DFT results

Pd₈Si [Cmmm] by r2SCAN => magnetic moment 0.0 μB/atom
TiCa₄O₅ [P1] by r2SCAN+U => magnetic moment 0.0 μB/atom
K2Na2Ba3SrIr12Ge12 [P4mm] by r2SCAN => magnetic moment 0.0 μB/atom
spinel Al₂MgSe₄ by r2SCAN => magnetic moment 0.0 μB/atom
Al₂GaAg [R-3m] by r2SCAN => magnetic moment 0.0 μB/atom
KCN [P6₃mc] by r2SCAN => magnetic moment 0.0 μB/atom
Mo3Al2C [P4132] by r2SCAN => magnetic moment 0.0 μB/atom
HgCdGeSiP4 [I-4] by r2SCAN+rVV10 => magnetic moment 0.0 μB/atom
FeNaSe₂ [C2/c] by r2SCAN+rVV10 => magnetic moment 0.0 μB/atom
In₂Se₃ [P-3m1] by r2SCAN+rVV10 => magnetic moment 0.0 μB/atom
TaO₅N [I4/m] by r2SCAN+rVV10 => magnetic moment 0.0 μB/atom
W₃O₈ [C2/m] by r2SCAN+U => magnetic moment 0.0 μB/atom
Bi₂Ba₂OSe₄ [P2₁2₁2₁] by r2SCAN+rVV10 => magnetic moment 0.0 μB/atom
Ir₄Si₃ [I-43d] by r2SCAN => magnetic moment 0.0 μB/atom
VMn₃Te₄ [P6₃/mmc] by r2SCAN+rVV10 => magnetic moment 0.0 μB/atom
ZnRh2SnO6 [Pca21] by r2SCAN+rVV10 => magnetic moment 0.0 μB/atom
BaMn3S4 [R-3m] by r2SCAN => magnetic moment 0.0 μB/atom
BiB₄N₄ [R-3m] by vdW-DF3-opt2 => magnetic moment 0.0 μB/atom
V₄La₃O₁₂ [P4₂/mmc] by r2SCAN => magnetic moment 0.0 μB/atom
CdK₄O₃ [Imm2] by r2SCAN+rVV10 => magnetic moment 0.0 μB/atom
Zr₃Se₅ [C2/m] by r2SCAN+rVV10 => magnetic moment 0.0 μB/atom
Co₄MgBaP₄ [P4/mmm] by r2SCAN+rVV10 (remark: the magnetic order is undecided) => magnetic moment 0.0 μB/atom
AgZn2InSe4 [I-4] by r2SCAN+rVV10 => magnetic moment 0.0 μB/atom
MnPoO₃ [Ibca] by r2SCAN+U => magnetic moment 0.0 μB/atom
NbNi₂O₅ [P2] by r2SCAN+U (remark: the magnetic order is undecided) => magnetic moment 0.0 μB/atom
bcc Fe [Im-3m] by r2SCAN => magnetic moment 2.6 μB/atom [measured: saturation moment per atom 2.2 μB (bcc)]
SiAsS [P-1] by r2SCAN+rVV10 => magnetic moment 0.0 μB/atom
HfCrTe [P4/nmm] by r2SCAN+rVV10 => magnetic moment 0.0 μB/atom
Bi₂Ag₄Mg [P4₂/mnm] by r2SCAN+rVV10 => magnetic moment 0.0 μB/atom
AgKF₄ [Cmcm] by HSE06 => magnetic moment 0.0 μB/atom
Li2Mg3VMo6N12 [P-31m] by r2SCAN (remark: the magnetic order is undecided) => magnetic moment 0.0 μB/atom
Ni₅Sc₃La₂ [Pmm2] by r2SCAN => magnetic moment 0.0 μB/atom